First-principles data

Calculations on SnPtS2Se2 in Pm with GLLB-SC yield a theoretical band gap of 0.45 eV. Calculations on NiS (001) in #225 (4.7 Å thick film) with DFT (PBE) yield a theoretical band gap of 0.00 eV. When bulk NiS (hexagonal NiAs-type, low-temperature phase, P63/mmc) is measured, the band gap is 0.15 eV (single crystal, optical reflectivity). With DFT (PBEsol), we obtain for MgCdZn3S5 in R3m a theoretical band gap of 1.62 eV. Calculations on 4H-Ge (0001) in #194 (hydrogen-terminated film, 6.6 Å thick) with vdW-DF-C09 yield a theoretical band gap of 0.79 eV. Calculations on RbCs (010) in #11 (21.0 Å thick film) with DFT (PBE) yield a theoretical band gap of 0.00 eV. With DFT-LDA, we obtain for rhombohedral SnCdO3 a theoretical band gap of 1.27 eV. Measurements on it find a band gap of 3.07 eV (ilmenite). With DFT (PBE), we obtain for HfCdO3 in #12 a theoretical band gap of 2.41 eV. Calculations on GaAl2P2As (010) in #44 (7.9 Å thick film) with DFT (PBE) yield a theoretical band gap of 1.20 eV. With HSE06@PBE, we obtain for hexagonal ZnSe a theoretical band gap of 2.18 eV. In experiments on ZnSe (P63mc), the band gap is 2.8 eV (wurtzite, 300 K, direct). Calculations on the (110) surface of HfSiO4 in F-43m (5.8 Å film) with DFT-LDA yield a theoretical band gap of 0.69 eV. When bulk HfSiO4 (amorphous) is measured, the band gap is 6.0 eV. Calculations on GeSb2Se4 in #160 with hybrid DFT (HSE06) yield a theoretical band gap of 0.50 eV. With HSE06@PBE, we obtain for WZ AlAs a theoretical band gap of 2.38 eV. Measurements on AlAs (F-43m) find a band gap of 2.16 eV (298 K).